hexagonal ScNi₂Al [P6₃/mmc] was studied in MS-B86bl, where its volume equals 14.6 A^3/atom.
Within HISS, tetragonal W₂CoRu₅ [I4/mmm] is found to have a volume of 13.3 A^3/atom.
hexagonal Sc₃PtGa₅ [P6̄2m] was studied in PET-OMat-S (machine-learned potential), where its volume equals 17.9 A^3/atom.
tetragonal CaIn₂Te₄ [I4/m] was studied in PET-OMAD-S (machine-learned potential), where its volume equals 34.7 A^3/atom.
Within PBEsol, trigonal TiNbAlC [P3̄m1] is found to have a volume of 14.0 A^3/atom.
Within r2SCAN, tetragonal ordered AgI₀.₅Cl₀.₅ [P4/mmm] is found to have a volume of 25.3 A^3/atom.
Within CHGNet 0.3.0 (machine-learned potential), BaSrCa2O2Te2 [P3m1] (+1.2% biaxial strain in the (0001) plane) is found to have a volume of 30.2 A^3/atom.
Within PET-OMat-S (machine-learned potential), orthorhombic ScRhCoCd [Imm2] is found to have a volume of 16.0 A^3/atom.
Within LAK, HfAuAg [I4mm] is found to have a volume of 19.3 A^3/atom.
Within MACE-MPA-0+D3(BJ) (machine-learned potential), triclinic ordered Cs₀.₇₅Rb₀.₂₅AsH [P1] (at 2 gigapascals) is found to have a volume of 23.5 A^3/atom.
Within HISS, orthorhombic Ta₅Cu [Cmmm] is found to have a volume of 17.1 A^3/atom.
orthorhombic RbBa₂TaO₅ [Immm] (-1.6% biaxial strain parallel to (010)) was studied in r2SCAN, where its volume equals 17.4 A^3/atom.
rhombohedral SnWS₄ [R3m] was studied in rVV10, where its volume equals 20.8 A^3/atom.
Within r2SCAN, tetragonal SrPt₃P [I4mm] is found to have a volume of 18.3 A^3/atom.
Within rVV10, tetragonal ordered CdS₀.₆Te₀.₄ [I4̄m2] is found to have a volume of 30.0 A^3/atom.
Measurements on NiP (Pbca) find a volume of 12.72 Å³/atom (diffraction). orthorhombic NiP [Cmcm] was studied in HSE06, where its volume equals 12.0 A^3/atom.
cubic ordered Mg₀.₇₅Cd₀.₂₅O [P4̄3m] was studied in WC, where its volume equals 13.1 A^3/atom.
monoclinic Ta₆C₅ [C2/m] (+1% biaxial strain parallel to (001)) was studied in BEEF-vdW, where its volume equals 12.2 A^3/atom.
BeHg3TeS3 [R3m] was studied in HSE06, where its volume equals 24.7 A^3/atom.
tetragonal BaNiRhP₂ [I4̄m2] was studied in r2SCAN+rVV10, where its volume equals 19.0 A^3/atom.
hexagonal SrCdSn [P6₃mc] was studied in r2SCAN, where its volume equals 29.3 A^3/atom.
Within GFN1-xTB (tight binding), tetragonal GaAl₂P₂As [I4̄m2] (+1.5% [110] uniaxial strain) is found to have a volume of 21.9 A^3/atom.
Within r2SCAN+rVV10, trigonal Mg₂CdO₃ [P3̄m1] is found to have a volume of 10.5 A^3/atom.
Within r2SCAN, trigonal Sc₃In₂GaN₆ [P3̄m1] is found to have a volume of 11.5 A^3/atom.